Compound  Symmetry  System  Functional  Volume [Å³ per atom]  expt.
lead titanium oxide (PbTi2O6)  C2/m  -  DFT-HSE06  11.9  -
potassium magnesium hydride (K4Mg3H10)  I4/mmm  -  DFT-r2SCAN  13.9  -
Ni3Cu13 intermetallic  Amm2  -  DFT-r2SCAN  11.2  -
magnesium vanadium oxide (Mg8V5O16)  C2/m  -  DFT-r2SCAN  9.9  -
scandium nickel silicide (Sc2Ni3Si4)  Cmce  -  DFT-r2SCAN  13.4  -
Bi2SiO5  Cmc21  -  DFT-r2SCAN  14.0  -
Bi3SbS6  P21/m  -  r²SCAN+rVV10  25.9  -
Pt2SnSb3  P21  -  DFT-r2SCAN  23.1  -
NaMn3V4O12  Im-3  -  DFT-r2SCAN  9.8  -
Y3O  R-3c  -  DFT-r2SCAN  23.3  -
ordered Sr0.25Ca0.75O  Pm-3m  -  DFT-r2SCAN  14.7  -
Sc3As2  Pnma  -  DFT-r2SCAN  20.6  volume = 20.49 Å³/atom (diffraction)
Bi3CuO6  P2/m  -  r²SCAN+U  14.6  -
KAg2FeV2O8  P-3  -  r²SCAN+U  13.5  -
SrCu6As4  I4/mmm  -  DFT-r2SCAN  16.7  -
barium titanium oxide (BaTi6O13)  P-1  -  r²SCAN+U  11.6  volume = 11.44 Å³/atom (diffraction)
sodium silver arsenide (Na2AgAs)  Cmcm  -  DFT-r2SCAN  22.6  Na2AgAs (C2221): volume = 22.60 Å³/atom (diffraction)
bismuth aluminum sulfide (BiAlS3)  P21/m  -  r²SCAN+rVV10  25.2  -
BaAl2As2O7  R32  -  DFT-r2SCAN  16.4  -
calcium lanthanum germanide (CaLaGe2)  Amm2  -  DFT-r2SCAN  25.8  -
manganese aluminum germanide (Mn2AlGe)  I4mm  -  DFT-r2SCAN  15.5  -
SnGeO4  P2/c  -  DFT-r2SCAN  10.4  -
Ni3Ir2 intermetallic  R-3m  -  DFT-r2SCAN  12.4  -
ordered ScTe0.25S0.75  Cmmm  treated as non-magnetic  DFT-r2SCAN  19.6  -